Simulation summary

Crystal	Space group	Case	Functional	Remark	Result	experiment
ordered GaP0.8Sb0.2	I-4, #82	-	r2SCAN+D3(BJ)	-	hole conductivity effective mass (directional harmonic mean) 0.202 m_0	-
AuSbS2	P-1, #2	-	DFT-PBEsol	-	hole conductivity effective mass (directional harmonic mean) 0.392 m_0; G_Hill 9.58 GPa; E_Hill 24.78 GPa; Poisson's ratio (Hill) 0.293; longitudinal sound velocity v_l (polycrystalline) 2.279 km/s	-
L12 Fe3Ge	-	Mg_Fe center, 1 out of 24	DFT-PBEsol	-	unit-cell parameter a 3.597 Å; average distance from the dopant site to its 12 nearest neighbors 2.598 Å; volumetric strain based on volume per atom 1.139 %	-
La2CrGa6	Fm-3m, #225	-	PET-OMat-S (machine-learned potential)	not the ground state	formation energy per atom -0.50 eV atom⁻¹	-
IrIn3(1 0 0) surface	Pnma, #62	3.7 Å slab	DFT-PBEsol	-	computed E_g 0.00 eV	bulk IrIn3 (P42/mnm): band gap 0 eV (metallic, no gap)
Ti2NbSb(1 1 0) surface	P4/mmm, #123	7.3 Å slab	DFT-r2SCAN	-	work function Φ 4.21 eV	-
Sc3In2GaN6	Amm2, #38	V_N^0 center (site 1 of 6), 24-atom host supercell, chemical potentials taken from the elemental phases	DFT-HSE06	doubtful: it includes the strain energy of another functional's geometry	defect formation enthalpy ΔH_f 2.81 eV	-
Ta3Cr	P4/mmm	-	PET-OMat-S (machine-learned potential)	-	volume 16.6 A^3/atom	-